In experiments on CoTiO3 (ilmenite, R-3), the ordered moment is 3.08 μB (for Co, 1.5 K, neutron powder diffraction). At the r2SCAN level, CoTiO3 (cobalt titanate) [R3c] shows a maximum magnetic moment on an individual atom of 2.49 Bohr magnetons, a saturation magnetic polarisation Js of 0.00 T and an E(lowest non-FM order) − E(FM) of -14 meV per magnetic atom. According to r2SCAN, Mg4P2Te [Fd-3m] has a ΔEf of -0.88 eV/atom. At the r2SCAN level, CsRbO (cesium rubidium oxide) [F-43m] shows an average volume per atom of 28.2 Å^3/atom. According to r2SCAN, Ag2RuTaO6 (silver ruthenium tantalum oxide) [P21/c] has a maximum magnetic moment on an individual atom of 1.33 Bohr magnetons, a saturation magnetic polarisation Js of 0.00 T, a magnitude of the spin polarization at the Fermi level of 0.0 % and an E(lowest non-FM order) − E(FM) of -121.7 meV per magnetic atom. At the HSE06 level, CoAuCl3 (cobalt gold chloride) [R-3c] shows a computed energy gap of 3.09 eV. According to PBEsol, KSbB2O6 [Cc] has an average linear CTE at 300 K from full quasi-harmonic PBEsol calculations of 13.5 ppm/°C and a PBEsol percentage of the other modes' thermal expansion cancelled at 300 K by phonons that stiffen on expansion of 0.0 %. According to r2SCAN, CeAgGe (cerium silver germanide) [P63mc] has a ΔEf of -0.65 eV/atom. In experiments on BaSiN2 (Cmce), the optical gap is 4.1 eV (roughly, at an unstated temperature). According to r2SCAN, BaSiN2 [I-42d] has a computed energy gap of 2.57 eV. At the PBE level, Nb3S5 (niobium sulfide) [P1] shows an average volume per atom of 18.5 Å^3/atom. At the r2SCAN level, KMg2NiH8 (potassium magnesium nickel hydride) [P-3m1] shows a ΔEf of -0.19 eV/atom. According to r²SCAN+rVV10, Tl2Ag2TeS [P21/m] has an average volume per atom of 25.5 Å^3/atom. According to HSE06, Cs2Co2O5 [R-3m] has a maximum magnetic moment on an individual atom of 2.86 Bohr magnetons, a saturation magnetic polarisation Js of 0.00 T and an E(lowest non-FM order) − E(FM) of -364 meV per magnetic atom.